DFT results

When the (10-11) surface plane of Li2TeF6 (P-31m, no. 162) (9.6 Å slab) is calculated with r2SCAN meta-GGA, the ionization energy is 7.38 eV.
We ran r2SCAN meta-GGA on alpha-PbO2-type germanium dioxide and found that its formation energy is -1.83 eV per atom. In experiments on GeO2 (phase not stated), the formation enthalpy is -580 kJ/mol, or -2.004 eV/atom (298 K).
When Mg2CoRhSi (Pmc21) is calculated with DFT-LDA (remark: doubtful: it includes the strain energy of another functional's geometry), the energy of mixing from Mg2Co2Si and Mg2Rh2Si in the P4/mbm structure is 0.585 meV/atom.
We ran WC on the (110) surface plane of CsBr2 (I4/mmm, no. 139) (13.8 Å slab) and found that its electron affinity is 3.57 eV.
We ran r2SCAN meta-GGA on a neutral Mn-on-Pd antisite (site 1 of 4) in Sc2MnPd9 (P4/mmm) (24-atom cell, from the pure elements) and found that its formation energy is -0.46 eV.
We ran r2SCAN meta-GGA on V4MnMo3 (Im-3m) and found that its volume is 13.7 Å³ per atom.
When the (110) surface plane of MoPt2SiGe2 (Pmc21, no. 26) (9.9 Å slab) is calculated with DFT (PBEsol), the work function is 4.75 eV.
We ran DFT (PBEsol) on La3CuSiS7 (P63) and found that its formation energy is -1.71 eV per atom.
We ran HSE06 hybrid DFT on Fr4NaAg3S4 (C2/m, no. 12) (remark: doubtful: it includes the strain energy of another functional's geometry) and found that its formation energy is -0.76 eV per atom.
We ran optB88-vdW on a substitutional lead impurity at the indium site (site 3 of 3) in In3N2P (Cmc21, no. 36) (1/12 substitution) (remark: doubtful: it includes the strain energy of another functional's geometry) and found that its substitution energy is 1.41 eV.
We ran HSE06 hybrid DFT on NaPrO2 (I41/amd, no. 141) and found that its largest spin moment on one atom is 1.893 μB.
When a film with its surfaces parallel to the (010) planes of NiAgSe3 (thickness: approx. 12 Å, indexing: ordered cell) is calculated with HSE06 hybrid DFT, the density of states within about 0.2 eV of the Fermi level is 0.336 states/eV per atom.
When the (110) surface plane of TiV2Cr (P4/mmm, no. 123) (8.3 Å slab) is calculated with DFT (PBEsol), the density of states within about 0.2 eV of the Fermi level is 1.168 states/eV per atom.
When a substitutional chromium impurity at the niobium site in double perovskite strontium aluminum niobate (1/4 substitution) is calculated with LC-ωPBE (remark: doubtful: the run may have ended in a false, metastable or unconverged electronic or spin state), the calculated widest gap near the Fermi level is 2.670 eV and the calculated gap between filled and empty levels is 0.000 eV.
When the (010) surface plane of Nb2Co3Cu (Ama2, no. 40) (4.1 Å slab) is calculated with r2SCAN meta-GGA, the density of states within about 0.2 eV of the Fermi level is 0.863 states/eV per atom, the spin polarisation near the Fermi level is -28.27 % and the largest spin moment on one atom is 1.892 μB.
When a substitutional tin impurity at the silicon site in Au4Si (C2221, no. 20) (1/6 substitution) is calculated with r2SCAN meta-GGA, the lattice constant a is 6.127 Å, the lattice constant b is 7.819 Å, the lattice constant c is 7.862 Å, the mean distance from the doped site to its 8 nearest neighbours is 2.748 Å and the change in volume per atom is 2.728 %.
When the (111) surface plane of USn3 (Pm-3m, no. 221) (5.2 Å slab) is calculated with r2SCAN meta-GGA (remark: not the ground state), the spin polarisation near the Fermi level is 5.19 %.
We ran r2SCAN meta-GGA on the (010) surface plane of Lu2Pt (Pnma, no. 62) (6.9 Å slab) and found that its mean distance to the nearest neighbour is 2.732 Å, its distance between the film's outermost nuclei is 4.966 Å and its shortest distance between two atoms is 2.651 Å.
When Nb4CrSi3 (I4/mcm) is calculated with r2SCAN meta-GGA, the density of states within about 0.4 eV of the Fermi level is 0.608 states/eV per atom.
When the (11-20) surface plane of lutetium scandate (P63/mmc, no. 194) (7.0 Å slab) is calculated with HSE06 hybrid DFT, the electron affinity is 1.50 eV.
When Ca2TaPt3Si4 (C222, no. 21) is calculated with r2SCAN meta-GGA, the lattice constant a is 5.816 Å, the lattice constant b is 5.820 Å and the lattice constant c is 10.57 Å.
When hcp silver (P63/mmc, no. 194) is calculated with r2SCAN meta-GGA, the lattice constant a is 2.902 Å, the lattice constant c is 4.753 Å, the density is 10.33 g/cm³, the mean distance to the nearest neighbour is 2.902 Å and the mean distance from Ag to its 12 nearest neighbours is 2.905 Å. Experimentally, it has a = 2.93, c = 4.79 Å (diffraction). Experimentally, Ag (cubic, Fm-3m) has a density of 10.49 g/cm³.
We ran SCAN+rVV10 on a neutral titanium monovacancy in Ta2TiC2Si (I4mm, no. 107) (30-atom supercell) and found that its density of states within about 0.4 eV of the Fermi level is 0.408 states/eV per atom.
We ran PET-OMat-S (machine-learned potential) on HgZn3S3Se (P3m1) and found that its bulk modulus is 59 GPa.
When the (11-20) surface plane of HfAuAl (P-6m2, no. 187) (4.4 Å slab) is calculated with LDA+SOC, the calculated band gap is 0.00 eV.
We ran HSE06 hybrid DFT on Fe substituting for Mg in bridgmanite (MgSiO3) (Pnma) (1 in 8) and found that its lattice constant a is 4.931 Å, its lattice constant b is 6.890 Å, its lattice constant c is 4.780 Å, its mean distance from the doped site to its 8 nearest neighbours is 2.220 Å and its change in volume per atom is 0.460 %.
We ran DFT (PBEsol) on W substituting for Sn in Ta3Sn (Pm-3n) (1 in 8) and found that its density of states within about 0.4 eV of the Fermi level is 0.914 states/eV per atom.
When a substitutional chlorine impurity at the nitrogen site (next to 4 Nb, 1 Ti and 1 Zr) in Zr2TiNbN4 (P4mm, no. 99) (1/16 substitution) is calculated with HSE06 hybrid DFT, the density of states within about 0.4 eV of the Fermi level is 0.315 states/eV per atom.
We ran DFT (PBEsol) on Sb substituting for P (4-fold site) in Ca2Pt7GaP3 (F222) (1 in 12) (remark: doubtful: it relaxed to a cell whose proportions differ from the given one's by over 8%) and found that its density of states within about 0.4 eV of the Fermi level is 0.352 states/eV per atom.
We ran r2SCAN meta-GGA on a neutral Sn-on-Ge antisite (site 4 of 4) in SnSi3Ge4 (Fmm2) (32-atom cell) and found that its mean outward shift of the defect site's first shell of neighbours is 0.131 Å and its largest shift of a host atom is 0.145 Å.
When the (101) surface of scheelite-type LuVO4 (I41/a) (13.5 Å film) is calculated with r²SCAN+rVV10, the electron affinity is 3.22 eV.
When the (010) surface plane of HfSn2GeO8 (Immm, no. 71) (10.0 Å slab) is calculated with HSE06 hybrid DFT, the electron affinity is 5.42 eV.